Calculated properties

Within DFT (LDA), ordered Hf0.75Ti0.25O2 (space group P2/m) (at 3 GPa) is found to have a calculated bandgap energy of 2.3 eV.
Within SCAN, SiPb (space group F-43m) is found to have an E_f of 0.4 eV per atom.
Zr2Sn3S5Se5 (space group P3m1) was studied in rev-vdW-DF2, where its hole conductivity effective mass (directional harmonic mean) equals 0.333 m₀.
La2CuP2Se (space group P-6m2) was studied in MACE-MPA-0 (machine-learned potential), where its E_f equals -1.0 eV per atom.
Hf2TiGeO8 (space group P2) (+1.5% uniaxial strain along [001], other dimensions held) was studied in DFT-r2SCAN (remark: doubtful), where its electron band mass equals 1.33 m₀.
Cu6ZnGe (space group P-6m2) was studied in DFT (LDA) (remark: doubtful: it includes the strain energy of another functional's geometry), where its E_f equals -0.1 eV per atom.
Within DFT-PBEsol, wurtzite gallium nitride (space group P6_3mc) is found to have an average volume per atom of 12 Å³ per atom. Measurements on it find a volume of 11.52 Å³/atom (diffraction).
Within rev-vdW-DF2, a nanosheet of NbMoS3Se is found to have a calculated bandgap energy of 0.0 eV.